Mn2CoAl (F-43m): calculated and measured properties

Net moment: calculated: MS2 1.985 μB/atom; hybrid DFT (HSE06) 2.023 μB/atom; SCAN 2 μB/atom; rev-vdW-DF2 1.649 μB/atom; TASK 2.06 μB/atom; optB86b-vdW+SOC 1.739 μB/atom; mBJ 1.97 μB/atom; PBEsol+SOC 1.767 μB/atom; DFT (r2SCAN) 0.495 μB/atom; WC 1.806 μB/atom; HLE17 2.073 μB/atom | expt.: 0.4825 μB (saturation moment per atom, polycrystal, spontaneous magnetisation from isotherms at 2 K up to 10 T); 0.5 μB (saturation moment per atom, inverse Heusler); 0.515 μB (saturation moment per atom, polycrystal, 5 K, SQUID VSM magnetisation); 0.482 μB/atom (on a polycrystal)
Lattice constant a: calculated: DFT (r2SCAN) 5.906 Å | expt.: 5.798 Å (polycrystal, powder X-ray diffraction); 5.839 Å (polycrystal, powder XRD)